We ran DFT (r2SCAN) on the Sr-Ag-Ga compound SrAg4Ga2 (Cmmm) and found that its real part of the relative permittivity at 633 nm is -11 and its optical dielectric constant (imaginary part, 633 nm) is 12.
When thallium silver iodide (Tl2AgI3) (R-3) is calculated with r²SCAN+rVV10, the K/G is 2.49, the speed of sound (longitudinal) is 2.18 km s⁻¹, the vt is 1.12 km s⁻¹, the average sound velocity is 1.25 km s⁻¹, the ΘD is 115 K and the minimum lattice contribution to the thermal conductivity is 0.23 W m⁻¹ K⁻¹. When it is measured, the longitudinal speed of sound is 2.169 km/s (polycrystal, 96% dense, 300 K, pulse-echo) and the transverse speed of sound is 1.138 km/s (polycrystal, 96% dense, 300 K, pulse-echo).
When CsErMnBr6 (P312) is calculated with r²SCAN+U+rVV10, the net non-4f magnetic moment is 5 μB per formula unit and the magnetization μ₀M without 4f moments is 0.17 T.
We ran r²SCAN+rVV10 on Ba3Te2Br (C2/m) and found that its Bader partial charge averaged over Ba sites is 1.32 e, its Bader partial charge averaged over Te sites is -1.51 e and its Bader partial charge averaged over Br sites is -0.93 e.
We ran DFT (r2SCAN) on strontium bismuth oxide (SrBi2O6) (P6_3/mcm) and found that its in-plane (ab) electron effective mass is 0.45 m_0 and its effective mass of electrons along the crystallographic c axis is 0.50 m_0.
We ran hybrid DFT (HSE06) on LiSrC3O3N3 (C2/c) and found that its computed electronic band gap is 5.69 eV.
When the Ce-Al compound Ce3Al (P2_1/m) is calculated with DFT (r2SCAN), the total magnetic moment per atom is 0.72 μB/atom.
When rubidium praseodymium thulium sulfide (Rb2PrTmS4) (P2/m) is calculated with r²SCAN+rVV10 shifted to the HSE06 gap (remark: 4f levels left out), the direct absorption edge (α = 1 μm⁻¹) is 3.54 eV, the computed absorption threshold measured from the band-gap energy is 0.43 eV, the direct absorption edge (α = 10 μm⁻¹) is 3.76 eV, the absorption coefficient at 589 nm from direct transitions is 0.00 per μm and the maximum theoretical PV efficiency for a 0.5-micrometer-thick absorber (direct absorption only) is 1.4 %.
When the Ni-Pt-Cu compound NiPtCu (I4mm) is calculated with DFT (r2SCAN), the local magnetic moment on Ni is 0.78 μB, the local magnetic moment on Pt is 0.20 μB and the local magnetic moment on Cu is 0.05 μB.
We ran r²SCAN+rVV10 on cesium rubidium iodide (Cs4RbI5) (I4/mmm) and found that its Bader partial charge averaged over Cs sites is 0.81 e, its Bader partial charge averaged over Rb sites is 0.84 e and its Bader partial charge averaged over I sites is -0.82 e.
When C8H4Cl2N2 (C2/c) is calculated with r²SCAN+rVV10, the formation energy from the elements is 0.00 eV/atom.
When the Nb-Mo compound NbMo2 (I4/mmm) is calculated with DFT (r2SCAN), the shear elastic modulus is 102 GPa, the E is 268 GPa, the Poisson's ratio is 0.31, the ρ is 9.63 g/cm³, the bulk modulus of elasticity is 240 GPa and the Ranganathan–Ostoja-Starzewski anisotropy index is 0.36.